Sr2CaO3 (space group P-3m1) by rigid-ion Morse (force field) (remark: without LO-TO splitting) → maximum zone-center phonon frequency (no LO-TO splitting) 506 cm^-1
SrYAu2Zn2 (space group P-3m1) by WC (remark: doubtful: it includes the strain energy of another functional's geometry) → enthalpy of formation -0.65 eV per atom
V2Ba2Se2OF2 (space group No. 139) by LDA (remark: not the ground state; doubtful: it relaxed to a cell whose proportions differ from the given one's by over 8%) → enthalpy of formation -2.44 eV per atom
Zn2Ni2La4BC (space group No. 139) by LDA (remark: doubtful: the cell and its end members may not have kept one structure) → mixing energy relative to La2NiZnC and La2NiZnB in the P4/mmm structure -8.124 meV/atom
SnNaN (space group No. 186) by PET-MAD-S 1.6+D3(BJ) (machine-learned potential) → volume 17.0 Å³/atom [measured: volume = 17.44 Å³/atom (220 K, diffraction)]
CdCu2Sr2O2Se2 (space group No. 139) by HSE → enthalpy of formation -1.42 eV per atom
CoNi3Mn4 (space group Im-3m) by GGA-PBEsol → K_0 180 GPa
TaLaSr2O6 (space group No. 148) by rev-vdW-DF2 → calculated direct band gap 3.953 eV
ScY2Ga2N5 (space group R3m) by GGA-PBEsol → lowest zone-center optical phonon frequency (negative if imaginary) 12.88 cm^-1, average high-frequency dielectric constant 7.187, isotropically averaged refractive index n(λ → ∞) 2.681
digallium trisulfide (Ga2S3) (space group No. 167) by HSE → calculated bandgap energy 1.57 eV [measured: Ga2S3 (Cc): band gap = 3.4 eV]
In2ScYN4 (space group No. 166), +0.8% uniaxial strain parallel to [0001] by r²SCAN → ΔE vs. the undeformed cell 0.709 meV/atom, uniaxial normal stress (compression negative) 2.471 GPa
Zn2PdBa (space group No. 166) by SCAN → DOS within ~0.2 eV of E_F 0.532 states/eV per atom, mean Fermi velocity ⟨v_F⟩ 5.364 10⁵ m/s
ZnAg2GeTe2Se2 (space group No. 1) by PET-MAD-S 1.6 (machine-learned potential) → K_0 46 GPa
In4AlSbP4 (space group Imm2) by LDA → volume 25.6 Å³/atom
ditantalum pentoxide (Ta2O5) (space group No. 65), biaxial ε_∥ = +0.8%, (010) plane by GGA-PBEsol → calculated bandgap energy 2.09 eV [measured: unstrained Ta2O5 (phase not stated): band gap = 3.9 eV]
Al4Au4V3Nb (space group No. 12) by r²SCAN (remark: not the ground state) → density 9.832 g/cc, mean nearest-neighbor separation 2.629 Å, lattice constant a 13.67 Å, b-axis length 4.427 Å, lattice constant c 7.692 Å, lattice parameter β (conventional cell) 124.0 °
MgKRbGeO4 (space group No. 82) by GGA-PBEsol → S-wave velocity of the polycrystalline material 2.363 km s⁻¹, elastic-constant Debye temperature T_D 312.6 K
Ga4Ca2Sr (space group No. 71), biaxial ε_∥ = +3.6%, (001) plane by r²SCAN (remark: doubtful: two programs disagree under PBEsol) → distance from Ga to its farthest first-shell neighbor 2.549 Å
IrLiRb2Br6 (space group No. 164), biaxial ε_∥ = -1.2%, (11-20) plane by GGA-PBEsol → volume 29.0 Å³/atom
RuNb11 (space group No. 71) by r2SCAN+rVV10 → volume 17.4 Å³/atom
ordered ZnSe0.6S0.2Te0.2 (space group No. 8) by HSE → calculated direct band gap 1.998 eV
Be3Hg4Se2Te5 (space group No. 160) by GGA-PBEsol → K_0 49 GPa
TiAs2S6 (space group No. 146), biaxial ε_∥ = -1.5%, (0001) plane by rVV10 (remark: without LO-TO splitting) → maximum zone-center phonon frequency (no LO-TO splitting) 381 cm^-1
ScYRb2S4 (space group No. 164) by r²SCAN → lattice constant a 3.958 Å, lattice constant c 15.24 Å, density 3.477 g/cc, mean nearest-neighbor separation 2.848 Å